DFT results

| formula | symmetry | case | theory | remark | result | expt. |
|---|---|---|---|---|---|---|
| orthorhombic Co1 Fe1 Ni1 Pt1 | Pmmm, #47 | biaxially strained by +0.8% in the (001) plane | DFT-PBE | - | net magnetic moment 1.4 μB per atom | unstrained Fe0.25Co0.25Ni0.25Pt0.25 (alloy, Fm-3m): saturation moment per atom = 1.464 μB (magnetization isotherm at 50 K) |
| rhombohedral Ga1 O6 Sc3 | R32, #155 | R32 ordering, 50% unlike pairs | DFT (LDA) | - | density 4.608 g/cm³; mean distance to the nearest neighbour 2.007 Å; lattice constant a 5.198 Å; lattice constant c 27.78 Å | - |
| tetragonal Br6 Cs2 In1 Li1 | P4/mmm, #123 | P4/mmm ordering, 33% unlike pairs | PET-MAD-S 1.6 (machine-learned potential) | - | energy relative to the Fm-3m order 63.55 meV/atom | - |
| D023 ZrAl3 | I4/mmm | - | WC | - | density of states within about 0.2 eV of the Fermi level 0.272 states/eV per atom | - |
| cubic Ba1 Bi1 Cr1 Se6 Sr1 | F-43m, #216 | - | SCAN | - | net magnetic moment 0.3 μB per atom | - |
| Na4V5O12 | P-3 | - | DFT (r2SCAN) | - | largest spin moment on one atom 1.730 μB | - |
| orthorhombic Al1 As1 In1 Sb1 | Pmm2, #25 | biaxially strained by +3% in the (100) plane | PET-OMAD-S (machine-learned potential) | - | energy relative to the unstrained cell 14.91 meV/atom; mean in-plane stress, positive in tension 2.711 GPa | - |
| La3Si2 | P4/mbm | -1% biaxial strain in the (110) plane | SevenNet-0 (machine-learned potential) | - | energy relative to the unstrained cell 1.115 meV/atom; mean in-plane stress, positive in tension -0.652 GPa | - |
| Mo3ReS8 | Pmm2 | - | PBE+D3(BJ) | - | volume 17 Å³ per atom | - |
| rhombohedral C1 Ge1 Si2 | R3m, #160 | uniaxial [0001] strain of -0.5% | DFT-PBE | - | density of states within about 0.2 eV of the Fermi level 0.212 states/eV per atom | - |
| monoclinic Fe3 Mn1 | C2/m, #12 | - | DFT (r2SCAN) | - | net magnetic moment 2.8 μB per atom | - |
| hexagonal Al1 Hf1 | P-6m2, #187 | uniaxial [1-100] strain of +1% | DFT-PBEsol | - | mean transverse strain -0.362 % | - |
| Cd2Hg2S3Te | P3m1 | - | PET-OMat-S (machine-learned potential) | - | lowest optical phonon at the zone centre (negative if imaginary) 19.42 cm⁻¹ | - |
| rhombohedral Co1 Ru1 | R-3m, #166 | - | DFT-PBEsol | not the ground state | net magnetic moment 0.6 μB per atom | - |
| Pb1 Se1 | - | 2D form | WC | - | computed band gap 1.3 eV | - |
| BaCaHfSnO6 | F-43m | - | DFT-PBEsol | - | formation energy -2.9 eV per atom | - |